We ran DFT-LDA on a (100) film of VWRu (about 8 Å thick, with Fe for the outermost Ru) and found that its calculated electronic band gap is 0.00 eV.

We ran MVS on Sc2Ag2C (R-3m) and found that its DOS within ~0.2 eV of EF is 0.434 states/eV per atom.

When a thin (001)-oriented layer of Ba₂CuP₂O₈ (roughly 13 angstroms thick) is calculated with DFT (PBEsol) (remark: not the ground state), the total magnetic moment per atom is 0.08 μB per atom.

We ran r2SCAN+D3(BJ) on AsOF (Pna2₁, No. 33) and found that its unit-cell edge length a is 5.961 Å, its lattice parameter b is 7.775 Å and its unit-cell edge length c is 4.326 Å.

We ran r2SCAN meta-GGA on fluorite protactinium(IV) oxide and found that its DOS within ~0.2 eV of EF is 0.762 states/eV per atom and its mean magnitude of the group velocity on the Fermi surface is 2.242 10⁵ m/s.

When Mg₂Cd₂S₃Te (R3m, No. 160) is calculated with DFT (PBEsol), the me* is 0.16 m₀.

When a neutral Ti vacancy (12-fold site) in Ti6Ga2C (P4/mmm) (36-atom cell) is calculated with DFT (PBEsol), the DOS within ~0.4 eV of EF is 0.973 states/eV per atom.

We ran r2SCAN meta-GGA on a neutral I vacancy in Cs2TeI4 (I4/mmm) (28-atom cell) and found that its average outward displacement of the defect's nearest neighbors is -0.208 Å and its largest displacement of a host atom is 0.208 Å.

We ran vdW-DF-cx on a neutral In self-interstitial (Inᵢ) in Au₂AgIn₂ (Pmmn, No. 59) (pure-element reservoirs, 30-atom supercell) (remark: doubtful: it includes the strain energy of another functional's geometry) and found that its defect formation enthalpy ΔHf is 0.32 eV.

When a Sb atom occupying a P lattice site (Sb_P) (next to 3 Al and 1 In) in InAl₅N₃P₃ (P3m1, No. 156) (substituted fraction x = 1/12) is calculated with r2SCAN+SOC, the energy of substitution is 2.41 eV.

When a neutral Sb interstitial in In3Al3P4Sb2 (P1) (48-atom cell) is calculated with r2SCAN+D3(BJ), the net spin magnetization integrated over the cell is 1 μ_B and the maximum spin magnetic moment on a single atom is 0.194 μ_B.

When ZrPdGe (P2₁/m, No. 11) is calculated with DFT (PBEsol), the bulk modulus K is 168 GPa.

When CuAg₃Cd₂Ge₂S₄Se₄ (C2, No. 5) is calculated with r2SCAN meta-GGA, the average volume per atom is 23.8 Å³/atom.

When the (10-11) surface plane of strontium monoxide (P6₃/mmc, No. 194) (thickness t = 6.0 Å) is calculated with r2SCAN meta-GGA, the VBM depth below vacuum is 4.62 eV.

When rhombohedral elemental antimony (R-3m, No. 166) is calculated with LDA (VWN) (remark: doubtful: the k-mesh, or the interpolation on it, may be too coarse), the DOS within ~0.4 eV of EF is 0.173 states/eV per atom.

We ran SevenNet-l3i5+D3(BJ) (machine-learned potential) on Zr₂SO₃I₄ (P1, No. 1) and found that its bulk modulus K is 19 GPa.

When Ca₄AuAg₂In (R-3m, No. 166) is calculated with r2SCAN meta-GGA, the DOS within ~0.4 eV of EF is 0.535 states/eV per atom.

When NaSr₄B₃N₆ (Im-3m, No. 229) is calculated with r2SCAN meta-GGA, the average volume per atom is 15.3 Å³/atom. When NaSr4B3N6 (Im-3m) is measured, the volume is 15.48 Å³/atom (diffraction).

We ran r2SCAN+D3(BJ)-ATM on a neutral Ba-site vacancy (V_Ba) in Ba₂CuWO₆ (I4/mmm, No. 139) (pure-element reservoirs, 30-atom supercell) and found that its defect formation enthalpy ΔHf is 9.36 eV.

When NiSe2 (P-3m1) is calculated with HISS, the calculated electronic band gap is 0.00 eV.

We ran PET-MAD-S 1.6 (machine-learned potential) on TiIrZn2 (P21/m) (remark: without LO-TO splitting) and found that its highest-frequency Γ mode without LO–TO splitting is 287 cm-1.

We ran HSE06 hybrid DFT on a neutral Ni-site vacancy (V_Ni) (12-fold site) in Ni₆In₂N (P4/mmm, No. 123) (pure-element reservoirs, 36-atom supercell) (remark: doubtful: it includes the strain energy of another functional's geometry) and found that its defect formation enthalpy ΔHf is 0.67 eV.

When the (100) surface plane of NbRu₅ (Cmmm, No. 65) (thickness t = 3.8 Å) is calculated with optB86b-vdW (remark: doubtful: it includes the strain energy of another functional's geometry), the surface energy σ is 3.16 J m⁻².

When As substituting for S in a sheet of Hf2SSe3 (12.5% As) is calculated with r2SCAN meta-GGA, the thickness t measured between outermost atomic centres is 3.250 Å, the average distance from the dopant site to its 3 nearest neighbors is 2.627 Å and the per-atom area change ΔA/A0 is -0.371 %.

We ran r2SCAN+D4 on a neutral Te-on-Bi antisite (Te_Bi) (8-fold site) in BiTeO₄ (Cc, No. 9) (pure-element reservoirs, 24-atom supercell) (remark: doubtful: it includes the strain energy of another functional's geometry) and found that its defect formation enthalpy ΔHf is 3.01 eV.

We ran PET-MAD-S 1.6 (machine-learned potential) on the (100) surface plane of Ag₃In (I4/mmm, No. 139) (thickness t = 8.3 Å) and found that its surface energy σ is 0.90 J m⁻².

We ran DFT (PBEsol) on the (100) surface plane of In₂AlSb₃ (Pmmn, No. 59) (thickness t = 7.5 Å) and found that its mean NN distance is 2.913 Å, its separation of the film's two opposite outermost atomic planes is 5.558 Å and its shortest nearest-neighbor distance is 2.775 Å.

When Ni₅Ag₃ (Cmmm, No. 65) is calculated with EAM (force field), the bulk modulus K is 122 GPa.

When a neutral W-on-Nb antisite in TiNbWRu (Pmmm) (32-atom cell) is calculated with HSE06 hybrid DFT, the DOS within ~0.4 eV of EF is 0.471 states/eV per atom.

When Zr₂TaSi₂ (P4/mbm, No. 127) is calculated with r2SCAN meta-GGA, the elastic stiffness coefficient c33 is 242.8 GPa, the elastic stiffness coefficient c44 is 133.9 GPa, the Hill-averaged Poisson ratio is 0.216, the longitudinal sound velocity vl (polycrystalline) is 6.355 km/s, the transverse elastic wave velocity in the polycrystal is 3.825 km/s and the θD^el is 484.0 K.

When a C atom occupying a N lattice site (C_N) (next to 4 Hf, 1 Nb and 1 W) in HfNb₂WN₂ (P4mm, No. 99) (substituted fraction x = 1/8) is calculated with r2SCAN meta-GGA, the unit-cell edge length a is 3.159 Å, the unit-cell edge length c is 8.078 Å, the average distance from the dopant site to its 6 nearest neighbors is 2.220 Å and the lattice volume change on a per-atom basis is 0.817 %.

When an atomically thin sheet of Hf₃S₄Se₂ (P31m, No. 157) (2L) is calculated with r2SCAN+D3(BJ) (remark: doubtful), the EA is 5.01 eV.